DFT results

Ra2P2S6 in P-3m1 by hybrid DFT (HSE06) => theoretical least direct gap 2.91 eV
MnZrO₄ in P2/c by DFT (r2SCAN) => largest atomic moment 2.40 μB, magnetisation 0.00 T, lead of parallel spins over the best other order -38 meV per magnetic atom
NaPb₄O₈ in F-43m by a learned potential, on a structure that the potential relaxed and DFT didn't => volume by a learned potential, on a structure that it relaxed and DFT didn't 16.32 Å³ per atom, formation energy by a learned potential, on a structure that it relaxed and DFT didn't -0.951 eV per atom, energy above rivals by a learned potential, on a structure that it relaxed and DFT didn't 138 meV per atom
B₂O₃ (boron oxide) in P6₃/m by DFT (r2SCAN) => shear modulus 25 GPa, Young's modulus 59 GPa; vs expt.: B2O3 (amorphous): shear modulus 7 GPa; B2O3 (amorphous, glass): Young's modulus 17.4 GPa (ultrasonic)
HgCdIn₆Ge₆Sb₂O₂₈ in P1 by hybrid DFT (HSE06) => theoretical band gap with spin-orbit coupling 2.81 eV
GaAlIr₂Te₈ in P2 by r2SCAN+D4 => volume 26 Å³/atom
Sc(SH)S in R3m by hybrid DFT (HSE06) => theoretical least direct gap 3.74 eV
TlYSe₂ in P6₃/mmc by HSE06+D3 => volume 28 Å³/atom
ScNbO₄ (scandium niobate) in C2/m by DFT (PBEsol) => volume 14 Å³/atom
high-temperature yttrium borate in C2/c by PBEsol, at the ground state's structure => estimated depth of Ce³⁺'s 5d level below the conduction band 0.74 eV
Bi2ThO4S in P2/m by DFT (r2SCAN) => density 9.02 g/cm³, energy above competing phases 31 meV/atom, cohesive energy 5.30 eV/atom
Pt₂GeSb in Pmmn by DFT (r2SCAN) => energy of formation -0.4 eV/atom
NiIrGe₂ in Pmn2₁ by r2SCAN+rVV10 => net moment 0.0 μB/atom
ScTa2C3 in Immm, (001) surface by DFT (r2SCAN) => work function 3.5 eV
ErGaS₃ in Ama2 by optB86b-vdW (remark: 4f moments left out) => net moment 0.0 μB/atom
Ba₃Zn₂(BO₃)₃F in Pnma by hybrid DFT (HSE06) => volume 15 Å³/atom
Cs₄NaSnWO₃F₉ in P2₁/m by hybrid DFT (HSE06) => theoretical least direct gap 5.31 eV, theoretical band gap with spin-orbit coupling 5.31 eV
Sr7Nb2O12 in R-3 by MS2 => energy of formation -2.9 eV/atom
YCuS₂ in Pnma by hybrid DFT (HSE06) => theoretical least direct gap 2.74 eV, theoretical band gap with spin-orbit coupling 2.66 eV
Fe₂CoSn in Cmcm by DFT (r2SCAN) => density 8.52 g/cm³, energy above competing phases 187 meV/atom, cohesive energy 4.27 eV/atom, states at Fermi level 0.44 per eV per atom
(001)-oriented LaPa₃N₄ surface in P4/nmm by DFT (r2SCAN) => work function 3.0 eV
GaP2O2N3 in Pbam by DFT (r2SCAN) => volume 10 Å³/atom
GaS (gallium(II) sulfide) in C2/c by r2SCAN+rVV10 => energy of formation -0.5 eV/atom; vs expt.: GaS (P63/mmc): formation enthalpy -46.4 kcal/mol (298 K, combustion calorimetry)
CsHf₂PTe₂ in P-3m1 by r2SCAN+rVV10 => volume 27 Å³/atom
Sr₂Ca₂Be₃(SO₄)F₁₂ in P1 by a hybrid's calculation of manganese's light (HSE06 ΔSCF on r2SCAN+U's structure, scaled to measurement) => energy of Mn²⁺'s emission 2.47 eV
K₃Y₄Te₈ in R-3m by r2SCAN+rVV10 => energy of formation -1.6 eV/atom
Ga₂S₃ (gallium(III) sulfide) in P-3c1 by r2SCAN+rVV10 => hole self-trapping energy 0.22 eV, depth of the self-trapped hole's level 0.67 eV
(10-10)-oriented Sr₃ZrGe₂O₉ surface in P-3m1 by DFT (r2SCAN) => ionization energy 6.7 eV
CsAg in Fm-3m by r2SCAN+rVV10 => density 3.87 g/cm³, energy above competing phases 238 meV/atom, cohesive energy 1.74 eV/atom
KBaScPoO₆ in F-43m by DFT (r2SCAN) => density 6.15 g/cm³, energy above competing phases -55 meV/atom, cohesive energy 4.89 eV/atom
(001)-oriented Ta₃B₄ surface in Immm by DFT (r2SCAN) => surface energy 3.7 J/m2
Ga3AlO4F4 in C2 by optB86b-vdW => density 4.76 g/cm³